First-principles data

caesium niobate (space group R3m)
functional: DFT-HSE06
volume: 15.5 Å³ per atom
experimental value: CsNbO3 (P21/c): volume 18.67 Å³/atom (diffraction)

Mg2SrO3 (space group P-3m1)
functional: DFT-PBEsol
remark: without LO-TO splitting
highest zone-center phonon frequency: 581 cm⁻¹

MgZn3SeSTe2 (space group Pm)
functional: DFT-PBEsol
remark: without LO-TO splitting
highest zone-center phonon frequency: 329 cm⁻¹

MoSi2-type Au2Al, +0.8% [110] uniaxial strain
functional: EAM (force field)
energy relative to the unstrained cell: 0.301 meV/atom
uniaxial stress, positive in tension: 0.707 GPa

LaTi2Ga2 (space group I4/mmm)
functional: HSEsol
net magnetic moment: 0.53 μB per atom

Au2AgCu2Sn (space group P-4m2)
functional: DFT-r2SCAN
density: 10.81 g/cm³
mean distance to the nearest neighbour: 2.711 Å
lattice constant a: 3.903 Å
lattice constant c: 7.538 Å
mean distance from the Cu site to its 10 nearest neighbours: 2.943 Å

Ti6InBi (space group P-6m2)
functional: HISS
volume: 17.9 Å³ per atom

NiAs-type magnesium selenide, (0001) biaxial strain, ε = -1.5%
functional: PET-OMAD-S+D3(BJ) (machine-learned potential)
mean lattice thermal conductivity at 300 K: 8.040 W/(m K)
lattice thermal conductivity across the c axis at 300 K: 7.049 W/(m K)
lattice thermal conductivity along the c axis at 300 K: 10.02 W/(m K)
mean lattice thermal conductivity at 300 K with a single isotope of each element: 8.389 W/(m K)

K2AuF (space group R-3m)
functional: DFT-HSE06
elastic Debye temperature: 150.8 K

LaCuGa2Al4 (space group P4/mmm)
functional: PET-MAD-S 1.6 (machine-learned potential)
volume: 18.3 Å³ per atom

CuSn4 (space group Ccce)
functional: MACE-MPA-0 (machine-learned potential)
lowest optical phonon at the zone centre (negative if imaginary): 24.08 cm⁻¹

KCuAgBiCl6 (space group R3)
functional: TM
remark: doubtful: it relaxed to a cell whose proportions differ from the given one's by over 8%
volume: 26.9 Å³ per atom

Na3O4F (space group I4/mmm)
functional: DFT-PBEsol
bulk modulus: 41 GPa

PdPtSn2S8 (space group P-1)
functional: r²SCAN+D3(BJ)
mean electron effective mass: 0.59 electron masses

CaTlSbBr2F4 (space group C2)
functional: PET-MAD-S 1.6 (machine-learned potential)
formation energy: -2.38 eV per atom

rock-salt strontia (space group Fm-3m), (110) biaxial strain, ε = -1.2%
functional: DFT-r2SCAN
volume: 17.0 Å³ per atom
experimental value: unstrained SrO (Fm-3m): volume 17.19 Å³/atom (298 K, diffraction)